DFT results

1. Hf₃SiO₈ in Immm, No. 71, biaxially strained by -0.75% in the (100) plane: LAK volume 11.2 Å³ per atom
2. MnFeP2 in Cm: PET-OMat-S (machine-learned potential) volume 11.6 Å³ per atom
3. MgZn₂O₃ in P3m1, No. 156, biaxially strained by -2% in the (0001) plane: rigid-ion Morse (force field) volume 11.6 Å³ per atom
4. MoNbN₂ in P3m1, No. 156, at 10 GPa: GGA-PBEsol volume 11.3 Å³ per atom
5. CoCuSi2 in Pmc21, +1.5% biaxial strain in the (001) plane: GGA-PBEsol volume 12.4 Å³ per atom
6. columbite TiO₂, [001] axis strained uniaxially by -1.5%: GGA-PBEsol volume 10.1 Å³ per atom; vs experiment: unstrained TiO2 (P42/mnm): volume = 10.41 Å³/atom (diffraction)
7. PbCu₂O₂ in I4₁/amd, No. 141: MACE-MPA-0 (machine-learned potential) volume 15.4 Å³ per atom; vs experiment: PbCu2O2 (C2/c): volume = 15.08 Å³/atom (diffraction)
8. CaHfO₂F₂ in R3m, No. 160: SevenNet-l3i5 (machine-learned potential) volume 12.5 Å³ per atom